DFT results

Crystal & Space group & Case & Method & Remark & Result & experiment \\
\hline
BiP2V3C6 & - & sheet & HSEsol & - & computed band-gap energy 0.5 eV & - \\
NaAgF$_{2}$ & No. 6 & - & PBE & doubtful: it includes the strain energy of another functional's geometry & E$_{form}$ -1.8 eV atom⁻¹ & - \\
Ga$_{3}$PAsSb & No. 156 & silicon atom occupying a gallium lattice site (next to 1 As and 3 P), 1-in-12 replacement & LDA & doubtful & total spin moment per cell 0.000 μ_B; highest spin magnetic moment among all atomic sites 0.000 μ_B & - \\
YInO$_{3}$ & No. 12 & - & SevenNet-0 (machine-learned potential) & - & polycrystalline shear modulus in the Voigt-Reuss-Hill approximation 26.53 GPa; modulus of elasticity (Hill average) 73.90 GPa; max. Γ phonon freq. (computed cell) 595.1 cm-1 & - \\
δ-AuSn & P63/mmc & Al substituting for Sn, 25% Al & PBEsol & - & lattice parameter a 4.214 Å; unit cell dimension c 5.559 Å; doped-site bond distance d$_{avg}$, averaged over the 6 nearest neighbours 2.768 Å; relative change in mean atomic volume -5.201 % & - \\
ZrSnS$_{2}$Te$_{2}$ & - & 2D form & revPBE & - & density of states within about 0.4 eV of the Fermi energy 0.324 states/eV per atom & - \\
InAlP2 & P3m1 & neutral Al-on-P antisite (next to 4 Al), 32-atom cell & PBE & - & computed largest eigenvalue gap in the neighborhood of the Fermi level 0.402 eV; computed ε(lowest unoccupied) − ε(highest occupied) 0.000 eV & In0.5Al0.5P (zincblende random alloy, F-43m): smallest direct gap 2.6 eV (film, low-temperature optical absorption) \\
ordered Ta$_{0.25}$Nb$_{0.75}$N & No. 25 & neutral vacancy on the niobium sublattice (site 1 of 3), 32-site supercell & RPBE & doubtful & total spin moment per cell 0.247 μ_B; highest spin magnetic moment among all atomic sites 0.041 μ_B & - \\
TaNbN & No. 8 & neutral vacancy on the nitrogen sublattice (site 2 of 2), supercell size: 27 atoms, reference: pure elements & MS2 & doubtful: it includes the strain energy of another functional's geometry & energy of formation 3.5 eV & - \\
Na$_{3}$Li$_{3}$ZnGa$_{2}$ & No. 8 & - & RPBE & doubtful: it includes the strain energy of another functional's geometry & E$_{form}$ 0.0 eV atom⁻¹ & - \\
Na$_{2}$PS$_{3}$ & No. 12 & neutral phosphorus interstitial, supercell size: 36 atoms, reference: pure elements & PBEsol & - & energy of formation 3.5 eV & - \\
rocksalt GaN & - & (001) surface, 8.5 Å thick layer & WC & - & E$_{surf}$ 1.1 J/m2 & - \\